r2SCAN gives the (010) surface of TaCo2B (space group P21/c) (ending in 2 Co over TaB) an E_vac − EF of 4.40 eV. r2SCAN+rVV10 gives bismuth-IV (100) (Bi termination above 2 Bi) an E_vac − EF of 4.02 eV. Experiment gives Bi (rhombohedral, R-3m) a work function of 4.34 eV. r2SCAN predicts that the (10-11) surface of LaMg2Ni9 (space group R-3m) (ending in half a plane of La over Ni) has an E_vac − EF of 3.24 eV. r2SCAN gives HfAuGa (10-11) (space group #187) (half a plane of Au termination above Hf) an E_vac − EF of 4.22 eV. r2SCAN gives La5AgZn4 (001) (space group #123) (Ag termination above La) an E_vac − EF of 4.05 eV. r2SCAN predicts that GdFe4B (0001) (space group #191) (GdFe2 termination above 3 Fe) has an E_vac − EF of 3.91 eV. r2SCAN predicts that AgAl3(BO3)4 (11-20) (space group #155) (4 O termination above 2 Al) has an E_vac − EF of 7.62 eV. r2SCAN predicts that YPdZn2 (001) (space group #63) (Zn termination above YPd) has an E_vac − EF of 4.15 eV. r2SCAN predicts that YFe4Al8 (110) (space group #139) (2 Fe termination above 2 Al) has an E_vac − EF of 4.04 eV. r2SCAN gives the (011) surface of MnP-type PdSi (space group Pnma) (ending in Si over Pd) an E_vac − EF of 4.80 eV. r2SCAN gives MgCo2B2 (101) (space group #139) (Mg termination above Co) an E_vac − EF of 3.67 eV. r2SCAN gives CaBe2Ge2-type YIr2Si2 (001) (half a plane of Y termination above Si) an E_vac − EF of 2.46 eV. r2SCAN predicts that the (001) surface of Ag3SeF2 (space group Immm) (ending in half a plane of AgSe over AgF) has an E_vac − EF of 5.84 eV. r2SCAN gives full-Heusler Co2FeSi (110) (Co2FeSi termination above Co2FeSi) an E_vac − EF of 4.87 eV. r2SCAN gives the (011) surface of SrAuZn2Al (space group Imm2) (ending in Zn over Zn and Au) an E_vac − EF of 4.02 eV. r2SCAN predicts that VCr2Ga (100) (space group #40) (half a plane of Cr termination above VCrGa, pattern: 2 of 2 that end so) has an E_vac − EF of 4.18 eV. r2SCAN predicts that CoNi5 (20-1) (space group #12) (3 Ni termination above CoNi2) has an E_vac − EF of 4.87 eV. r2SCAN gives PrNi5 (10-11) (space group #191) (half a plane of Ni termination above Ni and Ni) an E_vac − EF of 4.21 eV. r2SCAN predicts that the (001) surface of Sc5Si2Te (space group I4/mcm) (ending in 2 Sc over ScSi2) has an E_vac − EF of 3.42 eV. r2SCAN predicts that Sr3Al2NbO9 (0001) (space group #164) (Al termination above SrO3) has an E_vac − EF of 1.96 eV. r2SCAN predicts that the (100) surface of LaPt2Si2 (space group P4/nmm) (ending in LaPt2Si2 over LaPt2Si2) has an E_vac − EF of 3.99 eV. r2SCAN predicts that the (100) surface of Sc2Mo3Si4 (space group Pnma) (ending in Si over 4 Sc) has an E_vac − EF of 3.49 eV. r2SCAN predicts that Ti8Al4CN3 (10-11) (space group #164) (Al termination above Ti, Ti, Al, N and Ti) has an E_vac − EF of 4.00 eV. r2SCAN gives CaIrIn4 (211) (space group #51) (IrIn termination above Ca) an E_vac − EF of 4.02 eV. r2SCAN gives V3Te (100) (space group #223) (half a plane of V termination above V2Te) an E_vac − EF of 3.73 eV. r2SCAN+rVV10 gives ordered AgTe1.5S0.5 (100) (space group #9) (Ag termination above Ag0.5Te (out of AgTe) and Te2S) an E_vac − EF of 4.93 eV. r2SCAN gives the (111) surface of ZrRuIrGa (space group F-43m) (ending in Ru over Ga) an E_vac − EF of 4.47 eV. r2SCAN predicts that La2RhSi3 (20-21) (space group #191) (RhSi3 termination above 4 La) has an E_vac − EF of 3.46 eV. r2SCAN gives TiAu (001) (space group #123) (Au termination above Ti) an E_vac − EF of 4.27 eV. r2SCAN predicts that Eu8In3 (1-10) (space group #2) (Eu termination above Eu3In2) has an E_vac − EF of 2.92 eV. r2SCAN predicts that the (001) surface of BaFe2As2 (space group I4/mmm) (ending in half a plane of Ba over As) has an E_vac − EF of 1.12 eV. In experiments on it, the work function is 1.8 eV (122-type iron arsenide, (001) face, photoemission spectroscopy). r2SCAN predicts that YbFe2Ge2 (101) (space group #139) (Fe termination above Ge) has an E_vac − EF of 4.48 eV.